| formula | symmetry | system | measured | functional | remark | result |
|---|---|---|---|---|---|---|
| ordered Hf2.5Ti0.5Sn | I4/mmm, tetragonal | - | - | HSE06 | - | V/N 21.2 A^3/atom |
| SrO3 | Aea2, orthorhombic | [100], [010] shear strain component = +3% | - | HSE06+BSE | - | binding energy E_b of the lowest-energy direct exciton 2.552 eV |
| Hf2ZrTaTi8 | C2/m | - | - | r²SCAN+SOC | - | theoretical energy band gap 0.00 eV |
| Lu2PdAg | P4/mmm, tetragonal | constrained to the Sc2PdAg lattice | - | r2SCAN | - | mean density of states in a window of roughly ±0.2 eV centred on E_F 0.600 states/eV per atom; Fermi velocity averaged over the Fermi surface 6.275 10⁵ m/s |
| ZnSiO3 ilmenite | - | P = 5 GPa | - | HSE06 | - | theoretical energy band gap 6.23 eV |
| SrCaNCl | R-3m, rhombohedral | - | - | PET-MAD-S 1.6 (machine-learned potential) | without LO-TO splitting | top zone-centre optical mode 484 cm^-1 |
| ZnAgRhH6 | F-43m, cubic | - | - | PBEsol | - | E_form 0.07 eV/atom |
| RbScO2 | P63/mmc, hexagonal | P = 3 GPa | - | PBEsol | - | min. optical phonon freq. at Γ (imag. as negative) 74.52 cm^-1 |
| ordered Hf0.25Zr0.75GaSb | I4mm, tetragonal | - | - | PBEsol | without LO-TO splitting | top zone-centre optical mode 223 cm^-1 |
| BaMg2Pb3S6 | C2/m, monoclinic | - | - | MACE-MPA-0+D3(BJ) (machine-learned potential) | - | V/N 24.0 A^3/atom |
| ordered SrTe0.25Se0.75 | R-3m, rhombohedral | - | - | PBEsol | - | min. optical phonon freq. at Γ (imag. as negative) 57.19 cm^-1; mean electronic dielectric constant ε_∞ 5.659; isotropically averaged refractive index n(λ → ∞) 2.379; refractive index difference n_e − n_o -0.010 |
| ordered Sc3Si0.5Ge0.5C | Fm-3m, cubic | +1.6% biaxial (001) strain at constant perpendicular cell length | - | r2SCAN | without LO-TO splitting | top zone-centre optical mode 593 cm^-1 |
| ordered In0.5Al2.5N2As | R3, rhombohedral | - | - | r2SCAN | - | a 6.016 Å; cell length c 18.12 Å; mass density 3.997 g/cm³; nearest-neighbor distance averaged over all atoms 1.981 Å; shortest bond length from N to its first coordination sphere 1.824 Å; d_max from N to its first coordination shell 1.930 Å |
| B3 MgTe | - | +1.6% biaxial (001) strain at constant perpendicular cell length | unstrained MgTe (F-43m): band gap 3.67 eV (2 K) | HSE06 | - | theoretical energy band gap 3.08 eV |
| ordered Ta0.5Nb0.5W0.5Mo0.5 | F-43m, cubic | - | - | PBEsol | - | mean density of states in a window of roughly ±0.2 eV centred on E_F 0.601 states/eV per atom; Fermi velocity averaged over the Fermi surface 7.779 10⁵ m/s |
| CaInO2Cl | C2/m, monoclinic | - | - | PBEsol+D3(BJ) | doubtful: it includes the strain energy of another functional's geometry | E_form -2.22 eV/atom |
| Ti2WPd3Ge3 | Amm2, orthorhombic | - | - | r²SCAN+SOC | - | V/N 15.4 A^3/atom |
| MgPdCuGe | F-43m, cubic | - | - | HSEsol | - | theoretical energy band gap 0.00 eV |
| ordered Mg2In0.5Ga0.5AsN4 | Pm, monoclinic | - | - | r²SCAN+D3(BJ)-ATM | - | theoretical energy band gap 2.35 eV |
| ordered BeSe0.25Te0.75 | P-4m2, tetragonal | - | - | HSE06 | - | CBM effective mass 0.35 m_e |
| TiSiC2 | P-4m2, tetragonal | P = 10 GPa | - | TPSSh | - | theoretical lowest direct bandgap 1.204 eV |
| Y2CuAgSn | Pm, monoclinic | - | - | r2SCAN | doubtful: the cell and its end members may not have kept one structure | E_mix (ref. Y2Cu2Sn and Y2Ag2Sn, both Cmmm) 13.99 meV/atom |
| AlGa2PAs2 | I-4m2, tetragonal | - | - | HSE06 | - | theoretical energy band gap 2.12 eV |
| ordered Sn0.5Ge0.5Se2 | C2/m, monoclinic | +1.5% biaxial (100) strain at constant perpendicular cell length | - | PET-OMAD-S+D3(BJ) (machine-learned potential) | doubtful: it relaxed to a cell whose proportions differ from the given one's by over 8% | strain energy 4.630 meV/atom; ⟨σ_∥⟩ (tension positive) 2.217 GPa |